compound, symmetry, system, theory, remark, result, lab value
hexagonal SeTe2Zn3, P63mc, -, SOGGA, -, ΔE_f -0.4 eV atom⁻¹, -
monoclinic ordered Sr0.5Ca0.5O2, P2/c, -, HSEsol, -, computed electronic band gap 5.2 eV, -
tetragonal C2SiTi, P-4m2, +1% uniaxial strain parallel to [001], PBEsol on HSE06 bands + SOC, doubtful, "μ_n (directional avg., T = 300 K) 812.8 cm2/V·s; μ_n (∥ stress, 300 K) 469.6 cm2/V·s; mean electron mobility transverse to the applied stress at 300 K 984.4 cm2/V·s; hole mobility at 300 K averaged over x, y and z 241.8 cm2/V·s; hole mobility along the stress direction at 300 K 335.6 cm2/V·s; average hole mobility perpendicular to the stress at 300 K 194.9 cm2/V·s", -
CaMnRhP2, I-4m2, -1% uniaxial strain along [100], DFT-r2SCAN, -, "density of states within about 0.2 eV of the Fermi energy 0.374 states/eV per atom; E(ε) − E(0) 1.170 meV atom⁻¹; σ (uniaxial, tension positive) -2.381 GPa", -
rhombohedral PbSn, R-3m, -, PET-OMat-S (machine-learned potential), without LO-TO splitting, ω_max(Γ) 155 cm^-1, -
monoclinic Ba3Hf2S8Sr, C2, -, DFT-r2SCAN, -, a-axis length 11.06 Å; b-axis lattice constant 7.781 Å; unit cell dimension c 9.880 Å; theoretical density 4.348 g/cm³; average nearest-neighbor distance ⟨d_NN⟩ 2.575 Å; β angle of the conventional unit cell 91.61 degrees, -
rhombohedral HfS6TiZr, R3, -, r²SCAN+D3(BJ), -, a-axis length 6.190 Å; unit cell dimension c 17.41 Å; theoretical density 4.398 g/cm³; average nearest-neighbor distance ⟨d_NN⟩ 2.467 Å; average nearest-neighbor distance around S (CN = 3) 2.509 Å, -
trigonal AlIn2N3, P-3m1, +2.4% equibiaxial strain in (0001), DFT-r2SCAN, -, volume 12 Å3/atom, -
orthorhombic B3P2Sb, Imm2, +1.2% uniaxial strain parallel to [100], PET-OMat-S (machine-learned potential), -, "E(ε) − E(0) 1.614 meV atom⁻¹; σ (uniaxial, tension positive) 3.141 GPa", -
TaPdNi2Ge2, P4mm, -, PBEsol+SOC, -, total magnetic moment per atom 0.0 Bohr magnetons per atom, -
rhombohedral CMgZr2, R-3m, in the MgTi2C lattice, r²SCAN+SOC, -, density of states within about 0.2 eV of the Fermi energy 0.310 states/eV per atom; ⟨v_F⟩ 4.047 10⁵ m/s, -
trigonal IrLiTe2, P-3m1, applied [11-20]–[1-100] shear of +4.5%, PET-OMAD-S (machine-learned potential), -, E(ε) − E(0) 5.629 meV atom⁻¹; shear stress component 1.901 GPa, -
rhombohedral Al2AsIn3Sb4, R3m, -, vdW-DF2, without LO-TO splitting, ω_max(Γ) 310 cm^-1, -
rhombohedral BaSSrTe, R3m, -, DFT-HSE06, doubtful: it includes the strain energy of another functional's geometry, ΔE_f -2.1 eV atom⁻¹, -
Ba3Ti2S6, I4/mmm, -, DFT-r2SCAN, -, density of states within about 0.4 eV of the Fermi energy 0.538 states/eV per atom; spin polarization P close to the Fermi level 68.71 %; largest local magnetic moment (spin contribution) 0.610 μ_B, -
tetragonal Al2N4SnZn, I-4, -, DFT (LDA), -, computed lowest direct band-gap energy E_dir 1.784 eV, -
monoclinic CuF3, C2/m, -0.8% equibiaxial strain in (001), PBEsol+D3(BJ), -, total magnetic moment per atom 0.0 Bohr magnetons per atom, -
Ta2AuAl, I4/mmm, -, DFT (LDA), without LO-TO splitting, ω_max(Γ) 317 cm^-1, -
rhombohedral OTa, R-3m, 4 GPa, DFT-r2SCAN, -, volume 11 Å3/atom, OTa (Fm-3m) at ambient pressure: volume 10.50 Å³/atom (diffraction)
orthorhombic KRbSe2Zn, Ima2, -, r²SCAN+D3(BJ), -, ΔE_f -1.2 eV atom⁻¹, -
LaZrCo2Si2, P-3m1, -, DFT-PBEsol, -, frequency of the lowest Γ-point optical mode (negative values denote imaginary frequencies) 91.40 cm^-1, -
triclinic Ge3N8SnZn4, P1, -, PET-MAD-S 1.6 (machine-learned potential), -, ΔE_f -0.3 eV atom⁻¹, -
orthorhombic BaO10Si2Sr5, Fmm2, -1.2% equibiaxial strain in (001), HISS+SOC, -, computed electronic band gap 6.1 eV, -
orthorhombic CdPb3S3Te, Pmmm, -, r²SCAN+rVV10+SOC, -, volume 27 Å3/atom, -
orthorhombic Ca2IrN2Pt, Pmmm, -, DFT (LDA), -, volume 16 Å3/atom, -
monoclinic MgO3Sn, C2/m, -, PET-MAD-S 1.6 (machine-learned potential), -, volume 12 Å3/atom, -
orthorhombic Ge2N2O, Cmc21, +0.8% equibiaxial strain in (001), DFT-HSE06, -, computed electronic band gap 4.4 eV, -
Ti2WGe2Si4, C222, -, DFT-PBEsol, -, computed electronic band gap 0.0 eV, -
tetragonal Ba2Br2CaClSb, P4/mmm, -, DFT-HSE06, -, volume 40 Å3/atom, -
rhombohedral KSSeY, R3m, -, PET-OMAD-S+D3(BJ) (machine-learned potential), -, volume 25 Å3/atom, -
HgTl2PbCl4, C2/m, -, r²SCAN+SOC, -, computed electronic band gap 2.0 eV, -
orthorhombic Co2Fe6NiSi3, Imm2, -, SevenNet-0 (machine-learned potential), -, ΔE_f -0.4 eV atom⁻¹, -